First-principles data

| crystal | symmetry | case | functional | theoretical band gap [eV] | measured |
|---|---|---|---|---|---|
| ordered In0.5Ga0.5S | - | two-dimensional crystal | r2SCAN+D3(BJ) | 2.5 | - |
| PbTiS3 | Pm-3m | - | r2SCAN+rVV10 | 0.0 | - |
| CaO2 | I4/mmm | on the lattice of SrO2 | LDA | 2.5 | - |
| CaO | - | +2% biaxial strain in the (001) plane | HSE06 | 5.2 | unstrained CaO (Fm-3m): band gap = 7.0 eV |
| Hf3CN2 | Cmmm | - | WC | 0.0 | - |
| BaSrZr2O6 | Imm2 | - | HSE06@PBE | 5.3 | - |
| hexagonal delafossite CuScO2 | - | - | PBE | 2.4 | CuScO2 (phase not stated): optical gap = 3.3 eV |
| Li2PNbS6 | R3 | +2% uniaxial strain along [1-100] | LDA | 0.7 | - |